Simulation summary

Task: estimate the DFT-HSE06 result for Cu2GeO4 in I-42m.
Answer: calculated band gap 0.00 eV

Task: estimate the DFT-PBE result for the sodium lithium cobalt oxide Na2LiCo3O6 in C2/m, no. 12 ((001)-plane biaxial strain: +3%, cell clamped out of plane) (remark: doubtful).
Answer: calculated band gap 0.73 eV

Measurements on InGaZnO4 (R-3m) find a band gap of 3.27 eV (powder, optical gap).
Q: What does DFT-PBE give for the indium gallium zinc oxide InGaZnO4 in R3m, no. 160?
A: The calculated band gap is 1.11 eV.

When BN (F-43m) is measured, the band gap is 6.4 eV (cubic).
Task: estimate the non-SCC DFTB (tight binding) result for BN in F-43m, no. 216.
Answer: calculated band gap 8.97 eV

Task: estimate the DFT-PBEsol result for V2TaNbO8 in C2/m.
Answer: calculated band gap 0.00 eV

In the lab, unstrained CdZnSe2 (alloy, F-43m) shows a band gap of 2.1 eV (experimental value quoted from Adachi's 2009 compilation).
Q: What does HSE06@PBE give for the cadmium zinc selenide CdZnSe2 in P3m1, no. 156 ([1-100] axis strained uniaxially by -3%)?
A: The calculated band gap is 1.54 eV.

Task: estimate the DFT (LDA) result for delta-WN (+3.6% [1-100] uniaxial strain, lateral dimensions fixed).
Answer: calculated band gap 0.00 eV

When unstrained Te (hexagonal, P3121) is measured, the band gap is 0.32 eV (electrical conductivity).
Task: estimate the PBEsol+D4 result for trigonal Te in P3121 (-1.5% uniaxial strain along [1-100]).
Answer: calculated band gap 0.00 eV